First-principles data

tetragonal La₂Ni₄InSi₃ (P-4m2) by LAK -> density of states within about 0.2 eV of the Fermi energy 0.648 states/eV per atom
MnGa4 (Im-3m) by r2SCAN meta-GGA (remark: not the ground state) -> density of states within about 0.2 eV of the Fermi energy 0.281 states/eV per atom, spin polarization near the Fermi level 68.29 %, maximum site-projected spin moment 1.149 Bohr magnetons; vs experiment: ordered moment = 0.8 μB (cubic PtHg4 type, for Mn, 1.5 K, neutron powder diffraction)
Zr3Rh2PdAlIn2 (Amm2), +2% biaxial strain in the (001) plane by BEEF-vdW -> density of states within about 0.2 eV of the Fermi energy 0.568 states/eV per atom
orthorhombic Y₂FeC (Immm), +0.5% biaxial strain in the (001) plane by SOGGA -> density of states within about 0.2 eV of the Fermi energy 0.808 states/eV per atom, mean Fermi velocity ⟨vF⟩ 2.869 10⁵ m/s, spin polarization near the Fermi level 5.45 %, maximum site-projected spin moment 0.923 Bohr magnetons, strain-induced change in total energy 0.673 meV atom⁻¹, mean in-plane stress σ∥ (positive = tensile) 1.075 GPa
rhombohedral Zr₂Co₃Ni (R-3m), +0.75% biaxial strain in the (10-10) plane by HSE06 hybrid DFT -> density of states within about 0.2 eV of the Fermi energy 0.825 states/eV per atom, strain-induced change in total energy 1.424 meV atom⁻¹, mean in-plane stress σ∥ (positive = tensile) 2.173 GPa
AlB2-type tantalum diboride (P6/mmm), -1.5% uniaxial strain along [0001], other dimensions held by HSE06 hybrid DFT -> density of states within about 0.2 eV of the Fermi energy 0.270 states/eV per atom, mean Fermi velocity ⟨vF⟩ 10.72 10⁵ m/s
NiAs-type ScTe (P63/mmc), -0.8% uniaxial strain along [11-20] by MS1 -> density of states within about 0.2 eV of the Fermi energy 0.730 states/eV per atom, strain-induced change in total energy 0.345 meV atom⁻¹, tension-positive uniaxial stress -0.476 GPa
trigonal Hf₃SSeTe₄ (P3m1), +1.6% biaxial strain in the (0001) plane by vdW-DF-cx -> density of states within about 0.2 eV of the Fermi energy 0.166 states/eV per atom
tetragonal V₅RuGe₂ (P-4m2), -2.4% uniaxial strain along [100], other dimensions held by v2-sregTM -> density of states within about 0.2 eV of the Fermi energy 0.535 states/eV per atom
ZrTiSiGe (Pmmm) by DFT (PBEsol) -> density of states within about 0.2 eV of the Fermi energy 0.513 states/eV per atom, mean Fermi velocity ⟨vF⟩ 4.217 10⁵ m/s
tetragonal TaAsSe (P4/nmm) by mBEEF -> density of states within about 0.2 eV of the Fermi energy 0.637 states/eV per atom
A15 Ti₃Pt, +2.25% shear strain between [110] and [001] by optB88-vdW -> density of states within about 0.2 eV of the Fermi energy 1.293 states/eV per atom
trigonal Ca₂Au₂AsSb (P3m1), +3% biaxial strain in the (0001) plane by SCAN -> density of states within about 0.2 eV of the Fermi energy 0.081 states/eV per atom
FeIrPt6 (I4/mmm), +2% biaxial strain in the (001) plane, other dimensions held by r2SCAN meta-GGA -> density of states within about 0.2 eV of the Fermi energy 0.773 states/eV per atom, spin polarization near the Fermi level 10.26 %, maximum site-projected spin moment 3.545 Bohr magnetons, strain-induced change in total energy 21.15 meV atom⁻¹, mean in-plane stress σ∥ (positive = tensile) 10.71 GPa
MAX-phase Zr₂InN, +0.8% biaxial strain in the (0001) plane by DFT (PBEsol) -> density of states within about 0.2 eV of the Fermi energy 0.419 states/eV per atom, strain-induced change in total energy 1.453 meV atom⁻¹, mean in-plane stress σ∥ (positive = tensile) 1.836 GPa
rhombohedral titanium diselenide (R-3m), at 4 GPa by HSE06+D3(BJ) -> density of states within about 0.2 eV of the Fermi energy 0.130 states/eV per atom